Measurements on NiFe2O4 (Fd-3m) find a shear modulus of 73.4 GPa (polycrystal, 298 K), a Young's modulus of 180 GPa and a Poisson's ratio of 0.327 (polycrystal, 298 K). We ran BLYP on inverse spinel nickel ferrite (Imma, orthorhombic) and found that its isotropic shear modulus is 62.3 GPa, its isotropic Young's modulus is 166 GPa and its isotropic Poisson's ratio is 0.329.

We ran optB86b-vdW on huanzalaite (magnesium tungstate) and found that its isotropic shear modulus is 65.8 GPa, its isotropic Young's modulus is 171 GPa, its isotropic Poisson's ratio is 0.300, its elastic constant C11 is 217 GPa, its elastic constant C12 is 99.0 GPa and its elastic constant C13 is 98.7 GPa.

As measured, SnO2 (P42/mnm) has a shear modulus of 101.8 GPa (rutile), a Young's modulus of 263 GPa (298 K), a Poisson's ratio of 0.294 (rutile, 298 K, Hill average from single-crystal constants, ultrasonic pulse), a C11 of 262 GPa (single crystal, ultrasonic pulse superposition), a C12 of 177 GPa (single crystal, ultrasonic pulse superposition) and a C13 of 155.5 GPa (cassiterite (rutile structure), 298 K). When rutile tin dioxide is calculated with B3LYP, the isotropic shear modulus is 97.1 GPa, the isotropic Young's modulus is 249 GPa, the isotropic Poisson's ratio is 0.284, the elastic constant C11 is 240 GPa, the elastic constant C12 is 155 GPa and the elastic constant C13 is 140 GPa.

Measurements on Si2ON2 (Cmc21) find a shear modulus of 92 GPa (ceramic, hot-pressed), a Young's modulus of 220 GPa (ceramic, hot-pressed) and a Poisson's ratio of 0.2 (ceramic, extrapolated to zero porosity, MgO additive, ultrasonic phase comparison). We ran AM05 on sinoite (disilicon dinitride oxide) and found that its isotropic shear modulus is 93.7 GPa, its isotropic Young's modulus is 227 GPa, its isotropic Poisson's ratio is 0.210, its elastic constant C11 is 306 GPa, its elastic constant C12 is 79.4 GPa and its elastic constant C13 is 50.6 GPa.